Calculated properties

HfAgSn2 (space group P4/mmm)
functional: PET-OMAD-S (machine-learned potential)
G_H: 25.64 GPa
modulus of elasticity (Hill average): 70.41 GPa
elastic stiffness c11: 109.0 GPa
elastic stiffness c12: 95.03 GPa
elastic stiffness c13: 70.87 GPa
elastic stiffness c33: 140.2 GPa

Mg2CoO3 (space group P-3m1, #164)
functional: GGA-PBEsol
magnetization M: 0.50 μ_B/atom

Co2Si (space group Fm-3m, #225), +1% biaxial strain in the (001) plane
functional: DFT-LDA
atomic volume: 11.6 Å³/atom
measured: unstrained Co2Si (Pnma): volume 10.89 Å³/atom (diffraction)

Sc3S4 (space group I4/mmm, #139)
functional: PET-MAD-S 1.6 (machine-learned potential)
elastic stiffness c44: 47.16 GPa
Poisson's ratio (Voigt–Reuss–Hill average): 0.210
polycrystalline longitudinal elastic wave velocity v_l: 7.106 km/s
transverse acoustic velocity v_T in polycrystalline form: 4.306 km/s
Debye temperature (elastic): 523.1 K

Sn5Ge4C3 (space group Cm)
functional: HSEsol
theoretical E_gap: 0.00 eV

Mg2Sc2MoWO8 (space group C2/m), at 15 GPa
functional: GGA-PBEsol
remark: not the ground state
maximum site-projected spin moment: 0.638 μB

zinc-blende BeSe, +0.5% biaxial strain in the (001) plane
functional: DFT-LDA
ΔE vs. the undeformed cell: 0.377 meV/atom
⟨σ_∥⟩ (tension positive): 0.730 GPa

CoWMo6 (space group C2/m)
functional: r²SCAN
remark: not the ground state
average distance from W to its 8 nearest neighbors: 2.713 angstrom
average distance from Co to its 8 nearest neighbors: 2.713 angstrom

Sn2GeSi5 (space group P3m1, #156), +1.6% biaxial strain in the (0001) plane
functional: GGA-PBEsol
ΔE vs. the undeformed cell: 5.947 meV/atom
⟨σ_∥⟩ (tension positive): 2.489 GPa

Cd5S4Se (space group I-4)
functional: mBJ
harmonic average of the effective mass of holes over crystal directions: 0.512 m_e

Sr4ZnAl (space group P4/mmm, #123)
functional: r²SCAN
directionally averaged bare plasma frequency: 3.209 eV
ab-plane unscreened plasma frequency: 3.270 eV
Drude plasma energy ħω_p along the c axis: 3.083 eV
mean ρ_0 × λ over crystal directions: 23.27 10⁻¹⁶ Ω m²
basal-plane ρλ: 22.03 10⁻¹⁶ Ω m²
out-of-plane (c-axis) ρλ product: 26.21 10⁻¹⁶ Ω m²

Al2Se3 (space group R-3)
functional: HSE
theoretical lowest direct bandgap: 2.081 eV
measured: Al2Se3 (wurtzite, P63mc): band gap 3.1 eV (298 K)